First-principles data

Q: What does optB86b-vdW give for the (001) surface of diamond cubic elemental silicon (9.6 Å film, hydrogen-capped)?
A: The VBM depth below vacuum is 5.24 eV.

Task: estimate the PET-OMat-S (machine-learned potential) result for NaSbSSe (R3m, rhombohedral).
Answer: softest optical mode frequency at q = 0 (negative if unstable) 57.51 cm^-1

Task: estimate the DFT-PBE result for P_O (next to 2 Ti) in barium titanium niobium oxide (Ba2TiNbO6) (Cmmm, orthorhombic) (1 in 18).
Answer: DOS near E_F (about ±0.4 eV) 0.182 states/eV per atom

Task: estimate the DFT-PBE result for Zr substituting for W (next to 4 Ge and 6 Si) in WSiGe (Pmmn) (25% Zr).
Answer: DOS near E_F (about ±0.4 eV) 0.265 states/eV per atom

Q: What does MACE-MPA-0 (machine-learned potential) give for the (010) surface of CoCuAl2 (Cmmm) (5.6 Å film)?
A: The surface energy γ is 1.70 J/m².

Task: estimate the DFT-PBEsol result for the (110) surface of Ru-Ni-Al compound RuNiAl2 (P4/mmm, tetragonal) (8.4 Å film).
Answer: mean nearest-neighbour (NN) spacing 2.481 angstrom, film thickness t from the outermost nuclear positions 6.322 angstrom and shortest interatomic distance 2.417 angstrom

Q: What does rev-vdW-DF2 give for MoSeTe (P6_3mc, hexagonal)?
A: The harmonic mean of the directional hole effective masses is 1.159 m0.

Task: estimate the rev-vdW-DF2 result for tantalum tungsten rhenium sulfide (Ta2WReS8) (Pmm2, orthorhombic).
Answer: DOS near E_F (about ±0.4 eV) 0.218 states/eV per atom

Q: What does SevenNet-0 (machine-learned potential) give for neutral V_Na in sodium lithium fluoride (Na2LiF3) (P-3m1, trigonal) (24-atom cell, from the pure elements)?
A: The defect formation energy is 5.33 eV.

Task: estimate the DFT-PBEsol result for SnGeSi10 (Pm, monoclinic).
Answer: Hill shear modulus 55.04 GPa, Hill Young's modulus E_H 135.9 GPa, highest Γ-point phonon frequency of the simulation cell 498.6 cm^-1, excess enthalpy over a mechanical mixture of P2/m GeSi5 and P2/m SnSi5 -0.033 meV atom⁻¹, VRH Poisson's ratio 0.234 and estimated Vickers hardness (empirical correlation) 8.311 GPa

Task: estimate the DFT-PBEsol result for the (11-20) surface of PbCdSSe (R3m, rhombohedral) (4.0 Å film).
Answer: conduction band minimum below the vacuum level 3.44 eV

Task: estimate the PBE+D3(BJ) result for neutral V_Te (site 2 of 6) in ScBi2SbTe6 (Cm, monoclinic) (30-atom cell, from the pure elements) (remark: doubtful).
Answer: defect formation energy 1.85 eV

Measurements on LiAg2In (Fm-3m) find a = 6.57 Å (290 K, X-ray powder diffraction).
Q: What does DFT-PBEsol give for Heusler LiAg2In?
A: The unit-cell edge length a is 6.477 angstrom.

Task: estimate the DFT-PBE result for the (010) surface of M'-YTaO4 (P2/c) (16.3 Å film) (remark: doubtful: it includes the strain energy of another functional's geometry).
Answer: surface energy γ 0.59 J/m²

Q: What does DFT (LDA) give for neutral V_O (site 2 of 3) in Ruddlesden–Popper Ba3Zr2O7 (24-atom cell, from the pure elements)?
A: The defect formation energy is 7.06 eV.

Task: estimate the SevenNet-0 (machine-learned potential) result for HfGeSi2O8 (C2, monoclinic).
Answer: cell volume per atom 19.2 Å^3/atom